Simulation summary

Co<sub>4</sub>PtNi<sub>8</sub> (space group #12)
functional: PBEsol
net magnetic moment: 0.94 μB per atom

BiInNi<sub>2</sub>O<sub>6</sub> (space group #146), neutral indium vacancy (V<sub>In</sub>), supercell size: 40 atoms
functional: HSEsol
net spin moment of the cell: 7 μB
largest spin moment on one atom: 1.603 μB

PdNi<sub>2</sub>Al<sub>3</sub>(101) (space group #123), film thickness 11.1 Å
functional: PBEsol
work function: 4.48 eV

TaW<sub>4</sub>Mo<sub>4</sub> (space group #139)
functional: PET-OMat-S (machine-learned potential)
formation energy: -0.07 eV per atom

IrIn<sub>2</sub>O<sub>6</sub> (space group #58), neutral oxygen vacancy (V<sub>O</sub>) (next to 1 Ir), 36-atom supercell, elemental reference states
functional: SevenNet-l3i5 (machine-learned potential)
formation energy: 1.34 eV

NbRhNi<sub>2</sub>(001) (space group #59), film thickness 4.6 Å
functional: LDA
density of states within about 0.2 eV of the Fermi level: 0.805 states/eV per atom

Si<sub>7</sub>C (space group #121), neutral silicon vacancy (V<sub>Si</sub>) (site 1 of 3), 32-atom supercell, Si-rich conditions
functional: PET-OMAD-S (machine-learned potential)
formation energy: 3.07 eV

CaO<sub>3</sub> (space group #41)
functional: r2SCAN
hole mass (harmonic mean over directions): 1.981 m_e

LaScPd<sub>2</sub> (space group #123)
functional: PBEsol
elastic Debye temperature: 211.8 K

AgAl<sub>7</sub> (space group #166)
functional: r2SCAN
volume: 16.1 Å³ per atom

Pb<sub>6</sub>Se<sub>5</sub>S (space group #189)
functional: HSE06
remark: doubtful: the gap is so narrow that the bands may be inverted
mean electron effective mass: 0.06 electron masses

La<sub>2</sub>HfZrO<sub>7</sub> (space group #74)
functional: HSE06
computed widest gap near the Fermi level: 5.752 eV
computed gap between filled and empty levels: 5.752 eV

Sc<sub>2</sub>InAl<sub>3</sub>N<sub>6</sub> (space group #164), boron substituting for aluminum (B<sub>Al</sub>) (site 2 of 2), 1 in every 12 substituted
functional: LDA
computed widest gap near the Fermi level: 0.411 eV
computed gap between filled and empty levels: 0.411 eV

In<sub>2</sub>Al<sub>4</sub>P<sub>5</sub>Sb (space group #156), neutral aluminum self-interstitial (Al<sub>i</sub>), supercell size: 36 atoms
functional: sX-LDA
remark: doubtful
net spin moment of the cell: 0.500 μB
largest spin moment on one atom: 0.068 μB

Pb<sub>4</sub>Sn<sub>2</sub>STe<sub>5</sub> (space group #156)
functional: r2SCAN
lattice constant a: 4.511 Å
lattice constant c: 22.43 Å

In6GaN2As5 (space group R3m), neutral Ga interstitial, 42-atom cell, from the pure elements
functional: PBEsol
formation energy: -0.27 eV

Cs<sub>2</sub>KIrF<sub>6</sub> (space group #225)
functional: PET-MAD-S 1.6 (machine-learned potential)
formation energy: -2.58 eV per atom

Hf<sub>2</sub>Ta<sub>3</sub>VC<sub>6</sub> (space group #156)
functional: LDA
density of states within about 0.4 eV of the Fermi level: 0.311 states/eV per atom

hexagonal barium titanium oxide
functional: HSE06
computed widest gap near the Fermi level: 3.317 eV
computed gap between filled and empty levels: 3.317 eV
experimental value: BaTiO3 (P4mm): band gap 3.4 eV (bulk)

La2AlSi (space group P21/m), (100) surface, 11.7 Å film
functional: PET-MAD-S 1.6 (machine-learned potential)
surface energy: 1.12 J/m²

KAg<sub>2</sub>SbSe<sub>4</sub>(100) (space group #121), film thickness 17.5 Å
functional: HSE06
remark: doubtful: the cells may differ in a second way, such as a distortion that only some of them made, so their differences needn't come from the stated change
mean distance to the nearest neighbour: 2.628 Å

CaZnAsCl, sulfur substituting for chlorine (S<sub>Cl</sub>) in a sheet, 1 in every 8 substituted
functional: LDA
remark: doubtful
work function: 5.54 eV

tantalum(IV) sulfide (space group #8)
functional: rev-vdW-DF2
volume: 19.1 Å³ per atom
experimental value: TaS2 (Fmm2): volume 35.06 Å³/atom (diffraction)

Ba<sub>3</sub>MnSn<sub>2</sub>O<sub>9</sub> (space group #164), neutral antisite manganese on the tin sublattice (Mn<sub>Sn</sub>), supercell size: 30 atoms
functional: LDA+U
remark: doubtful: the moment doesn't fit the electron count, so bands are partly filled on this k-mesh
net spin moment of the cell: 9.224 μB
largest spin moment on one atom: 3.154 μB